ErCoC (space group P42/mmc), -1.6% uniaxial strain along [100]
functional: HSE
calculated VBM–CBM gap: 0.0 eV

Ba2H2Se (space group I4/mmm, tetragonal)
functional: WC
remark: doubtful: it includes the strain energy of another functional's geometry
enthalpy of formation: -1.1 eV per atom

FeGa3Ni4 (space group P4/mmm, tetragonal)
functional: GGA-PBEsol
atomic volume: 12 Å³/atom

TiNi2Pt (space group P4/mmm)
functional: mBEEF
enthalpy of formation: -0.7 eV per atom

H2HfSe2 (space group C2/m, monoclinic)
functional: rev-vdW-DF2
enthalpy of formation: -0.8 eV per atom

ordered BeGeP1.5Sb0.5 (space group C2, monoclinic)
functional: r²SCAN
directional harmonic mean hole mass ⟨1/mh*⟩⁻¹: 0.207 mₑ
isotropic shear modulus μ (Hill approximation): 61.34 GPa
VRH-averaged elastic modulus E: 146.8 GPa
Poisson's ratio (Voigt–Reuss–Hill average): 0.197
vL (polycrystal): 6.311 km s⁻¹

Ca2Co3Cd (space group R-3m), spins parallel
functional: HSE
total magnetic moment per atom: 0.8 Bohr magnetons per atom

ClRuTe (space group P-1, triclinic), P-1 ordering, 62% unlike pairs
functional: PET-MAD-S 1.6 (machine-learned potential)
remark: doubtful: it includes the strain energy of another functional's geometry
energy relative to the C2/m ordering: 26.67 meV/atom

HgNa4P2 (space group R-3m, rhombohedral), uniaxial [0001] strain of +0.75%
functional: PET-OMat-S+D3(BJ) (machine-learned potential)
atomic volume: 25 Å³/atom
experimental value: unstrained HgNa4P2 (R-3m): volume = 26.32 Å³/atom (diffraction)

HgPb3Te4 (space group C2/c, monoclinic), P1 ordering, 42% unlike pairs
functional: r²SCAN
atomic volume: 34 Å³/atom

ordered Cu2CdSi0.5Ge0.5S4 (space group Amm2, orthorhombic)
functional: SevenNet-l3i5 (machine-learned potential)
lowest q = 0 optical phonon frequency ν_opt (minus sign if imaginary): 49.80 cm^-1

C2PbSeTi4 (space group P-6m2, hexagonal)
functional: LDA
N(E) within ~0.2 eV of EF: 0.476 states/eV per atom